DFT results

PBEsol run on Ta₂HfSi₆, (001)-oriented film, ~13 Å slab cut parallel to {0001} of the hexagonal parent structure, with Pt occupying the outermost Si sites finished: theoretical band gap = 0.00 eV
SevenNet-l3i5 (machine-learned potential) run on rutile GeO₂(001) slab, 7.2 Å thin film finished: surface energy = 1.93 J/m2
PET-MAD-S 1.6 (machine-learned potential) run on MoSi₃C₄ (space group P3m1, No. 156) finished: lowest optical phonon at the zone centre (negative if imaginary) = 119.5 cm⁻¹
RPBE run on M'-TaYO₄, neutral H in an interstitial position, cell size N_atoms = 24 (remark: doubtful) finished: net spin moment of the cell = 1 μB
HSE06 run on GeBi₂Te₄ (space group R-3m, No. 166) finished: theoretical smallest direct gap = 0.869 eV; vs experiment: band gap = 0.18 eV
PBEsol run on HfTiSi2 (space group Pmn21) finished: lattice constant a = 3.693 Å, lattice constant b = 6.652 Å, lattice constant c = 5.106 Å, density = 7.480 g/cm³, mean distance to the nearest neighbour = 2.517 Å, shortest distance between two atoms = 2.424 Å
PBE run on AlIn₂PAs₂ (space group P3m1, No. 156) finished: theoretical smallest direct gap = 0.358 eV
PBE+D3(BJ) run on Sb₂S₂BrI (space group Pmn2₁, No. 31) finished: lattice constant a = 3.995 Å, lattice constant b = 8.366 Å, lattice constant c = 9.853 Å, density = 5.189 g/cm³, mean distance to the nearest neighbour = 2.682 Å, mean spacing of the layers = 8.366 Å
PBE run on MoGeSi(110) slab (space group I4mm, No. 107), 9.3 Å thin film finished: surface energy = 1.89 J/m2
PW91 run on ramsdellite MnO₂(001) slab, 7.0 Å thin film (remark: not the ground state) finished: largest spin moment on one atom = 2.808 μB
PBE run on InGaN2 (space group Pmc21), (010) surface, 11.7 Å film (remark: doubtful: it includes the strain energy of another functional's geometry) finished: surface energy = 1.42 J/m2
PBE+D3(BJ) run on HgBrI (space group P-4m2, No. 115), Te substituting for Br, doped with 25% tellurium finished: lattice constant c = 11.70 Å, mean distance from the doped site to its 2 nearest neighbours = 2.728 Å, change in volume per atom = -0.165 %
PBE run on AlAgMn₂ (space group P4/mmm, No. 123) (remark: not the ground state; doubtful) finished: elastic constant C44 = 70.77 GPa
r2SCAN run on Al₅Ag (space group C2/m, No. 12) finished: density of states within about 0.4 eV of the Fermi level = 0.332 states/eV per atom
MACE-MPA-0 (machine-learned potential) run on TiHfAlCuO₆ (space group R3, No. 146) finished: shear modulus (Hill average) = 65.23 GPa, Young's modulus (Hill average) = 173.8 GPa, elastic constant C11 = 305.9 GPa, elastic constant C12 = 164.1 GPa, elastic constant C13 = 98.84 GPa, elastic constant C33 = 243.6 GPa
WC run on hexagonal Na₃Sb, Cd substituting for Na (9-fold site), 1 out of 18 finished: theoretical widest gap near the Fermi level = 0.282 eV, theoretical gap between filled and empty levels = 0.000 eV; vs experiment: undoped Na3Sb (α, P63/mmc): band gap = 1.1 eV
PBE run on delta′-Ti₂N finished: density of states within about 0.2 eV of the Fermi level = 0.421 states/eV per atom
WC run on ZnPbS₂(11-20) slab (space group R3m, No. 160), 7.8 Å thin film finished: theoretical band gap = 1.67 eV
LDA run on cubic HgTe (space group F-43m, No. 216) (remark: doubtful) finished: shear modulus (Hill average) = 13.07 GPa, Young's modulus (Hill average) = 35.84 GPa, elastic constant C11 = 55.90 GPa, elastic constant C12 = 41.82 GPa, elastic constant C44 = 19.75 GPa, Poisson's ratio (Hill average) = 0.372; vs experiment: shear modulus = 14.7 GPa, Young's modulus = 39.4 GPa (290 K, Hill average from single-crystal stiffnesses), C11 = 54.8 GPa (zincblende, 290 K), C12 = 38.1 GPa (zincblende, 290 K), C44 = 20.4 GPa (single crystal, 290 K), Poisson's ratio = 0.35 (290 K, Hill average from single-crystal stiffnesses)
r2SCAN+D3(BJ) run on Hf₂SSe₃ (space group P-3m1, No. 164), two-dimensional (2D) nanosheet, thickness 1 layer finished: ionization energy = 6.03 eV
r2SCAN run on InLiTe₂(11-20) slab (space group P3m1, No. 156), 11.3 Å thin film finished: electron affinity = 4.29 eV
PBE+D3(BJ) run on Si-II, neutral H in an interstitial position, 32-site supercell, all Δμ = 0 relative to the elemental phases (remark: doubtful: it includes the strain energy of another functional's geometry) finished: defect formation energy = 0.70 eV
LDA (VWN) run on Co₃Ti₃SiGe₂ (space group P-6, No. 174) finished: density of states within about 0.4 eV of the Fermi level = 0.797 states/eV per atom, largest spin moment on one atom = 0.000 μB
PBE run on zinc-blende GaAs (space group F-43m), (110) surface, 18.3 Å film finished: mean distance to the nearest neighbour = 2.487 Å, distance between the film's outermost nuclei = 16.80 Å, shortest distance between two atoms = 2.465 Å